When Sc2O (P-3m1) is calculated with DFT (PBEsol), the elastic Debye temperature is 463.2 K.
We ran DFT (r2SCAN) on CaPb2S3 (I4/mmm) and found that its volume is 25.7 Å³/atom.
When Zn3MgO (Pm-3m) is calculated with OFR2, the energy of formation is -0.08 eV/atom.
We ran DFT (r2SCAN) on alpha-TiPd (under uniaxial strain of +1% in the [001] direction, other dimensions fixed) and found that its mean distance to the nearest neighbour is 2.723 Å, its shortest distance from Ti to its first shell of neighbours is 2.723 Å and its longest distance from Ti to its first shell of neighbours is 3.041 Å.
When C17H15NO4 (P1) (+1% biaxial strain parallel to (001)) is calculated with rVV10, the volume is 9.3 Å³/atom. Experiment gives unstrained C17H15NO4 (P1) a volume of 10.02 Å³/atom (293 K, diffraction).
We ran DFT (r2SCAN) on SrCaMgAl7 (P-4m2) and found that its volume is 22.2 Å³/atom.
When NiO (I4/m) (on the lattice of SnO) is calculated with rev-vdW-DF2, the density of states within about 0.2 eV of the Fermi level is 1.254 states/eV per atom, the spin polarisation near the Fermi level is -35.28 % and the largest spin moment on one atom is 1.165 μB. In experiments on unstrained NiO (Fm-3m), the ordered moment is 2 μB (for Ni, bulk).
When ZnIn3AsTe4 (P1) (44% unlike-species pairs, P1 ordering) is calculated with PET-OMat-S (machine-learned potential), the transverse speed of sound in a polycrystal is 1.700 km/s and the elastic Debye temperature is 173.3 K.
When Zr2Ni4GaSb (P-3m1) (+2% uniaxial strain along [1-100]) is calculated with DFT (r2SCAN), the density of states within about 0.2 eV of the Fermi level is 0.515 states/eV per atom, the energy relative to the unstrained cell is 3.596 meV/atom and the uniaxial stress, positive in tension is 3.747 GPa.
We ran hybrid DFT (HSE06) on YTaGa (P4/nmm) and found that its lowest optical phonon at the zone centre (negative if imaginary) is 100.1 cm⁻¹.
We ran r²SCAN+rVV10 on NbSn3S2Se6 (P3m1) and found that its volume is 24.6 Å³/atom.
We ran r²SCAN+D3(BJ) on As8Te3 (R-3m) (P = 0.5 GPa) and found that its lattice constant a is 3.879 Å, its lattice constant c is 60.29 Å, its density is 6.227 g/cm³, its mean distance to the nearest neighbour is 2.673 Å, its shortest distance from As to its first shell of neighbours is 2.556 Å and its longest distance from As to its first shell of neighbours is 2.940 Å.